DFT results

| formula | space group | case | lab value | method | remark | result |
|---|---|---|---|---|---|---|
| ordered Sn0.5Si0.5C | P63mc | - | - | B3LYP | - | calculated smallest direct gap 3.863 eV |
| cubic perovskite SrCoO3 | Pm-3m | -1.6% biaxial strain in the (001) plane | unstrained SrCoO3 (cubic perovskite, Pm-3m): ordered moment = 2.1 μB (polycrystal, for Co, electrochemical synthesis) | PBE | - | density of states within about 0.2 eV of the Fermi level 0.673 states/eV per atom; spin polarisation near the Fermi level -74.40 %; largest spin moment on one atom 1.830 μB; energy relative to the unstrained cell 2.717 meV/atom; mean in-plane stress, positive in tension -2.805 GPa |
| AlB2-type TaB2 | P6/mmm | +0.75% biaxial strain in the (0001) plane | - | LDA | - | density of states within about 0.2 eV of the Fermi level 0.306 states/eV per atom; mean Fermi velocity 9.212 10⁵ m/s; energy relative to the unstrained cell 1.765 meV/atom; mean in-plane stress, positive in tension 4.409 GPa |
| In2NP | P-6m2 | - | - | optB88-vdW | - | mean Fermi velocity 2.229 10⁵ m/s |
| CHf3N3V | Amm2 | AFM, alternating (100) planes | - | PBE | - | net magnetic moment 0.00 μB per atom |
| D022 Al3Ti | - | under an applied pressure of 4.5 GPa | - | EAM (force field) | doubtful: it relaxed to a cell whose proportions differ from the given one's by over 8%; without LO-TO splitting | highest zone-center phonon frequency 418 cm⁻¹ |
| epsilon-Ti2N | P42/mnm | - | formation enthalpy = -397.4 kJ/mol (handbook value quoted as experimental) | MACE-MPA-0 (machine-learned potential) | - | formation energy -1.35 eV per atom |
| SSeTeZn3 | P3m1 | - | - | rSCAN | - | calculated band gap 0.88 eV |
| zincblende BP | - | - | highest zone-centre phonon = 794 cm⁻¹ (zinc blende, 300 K, Raman scattering) | LDA | without LO-TO splitting | highest zone-center phonon frequency 817 cm⁻¹ |
| CNi2SW2 | Pmn21 | - | - | PBE | - | density 12.07 g/cm³; mean distance to the nearest neighbour 2.030 Å; lattice constant a 4.016 Å; lattice constant b 5.150 Å; lattice constant c 7.042 Å; mean distance from the Ni site to its 2 nearest neighbours 2.034 Å |
| GeLi2O6W | P4/m | - | - | PET-MAD-S 1.6 (machine-learned potential) | - | shear modulus (Hill average) 110.9 GPa; Young's modulus (Hill average) 272.4 GPa; elastic constant C11 281.4 GPa; elastic constant C12 110.2 GPa; elastic constant C13 71.79 GPa; elastic constant C33 449.5 GPa |
| CrN2Zr | P4/mmm | - | - | revPBE | - | calculated band gap 0.00 eV |
| TaSnS2 | P63/mmc | +1% biaxial strain in the (0001) plane | - | r2SCAN | - | strain normal to the (0001) plane -0.334 % |
| ordered Si0.5Ge0.5C7 | Imm2 | biaxial ε∥ = -0.75%, (100) plane | - | PBE | - | volume 7.0 Å³ per atom |
| ordered HfSe0.75S1.25 | Cm | 58% unlike-species pairs, Cm ordering | - | rev-vdW-DF2 | doubtful: it includes the strain energy of another functional's geometry | formation energy -1.66 eV per atom |
| HfNNbO3 | P21 | - | - | SCAN | doubtful | mean electron effective mass 2.10 electron masses |
| cubic Laves phase Al2Y | - | under an applied pressure of 0.5 GPa | - | LAK | - | density of states within about 0.2 eV of the Fermi level 0.514 states/eV per atom |
| BNaO2 | P21/c | - | - | SevenNet-0 (machine-learned potential) | - | lowest optical phonon at the zone centre (negative if imaginary) 36.66 cm⁻¹ |
| ordered Zr0.5Hf0.5N | P-6m2 | - | - | PBEsol | - | volume 11.6 Å³ per atom |
| Hg3Sn | C2/m | - | - | PBE | - | mean Fermi velocity 10.73 10⁵ m/s |
| ordered Zr0.5Ti0.5C | P4/mmm | - | - | r2SCAN | - | density of states within about 0.2 eV of the Fermi level 0.130 states/eV per atom |
| Te8TiW | P422 | - | - | WC | - | volume 28.7 Å³ per atom |
| cubic O3SrTi | - | biaxial ε∥ = +1%, (001) plane | unstrained O3SrTi (cubic perovskite, Pm-3m): band gap = 3.2 eV | HSE06 | - | calculated band gap 3.18 eV |
| InScN2 | P3m1 | - | - | PBEsol | - | lowest optical phonon at the zone centre (negative if imaginary) 121.2 cm⁻¹; mean electronic relative permittivity 6.930 |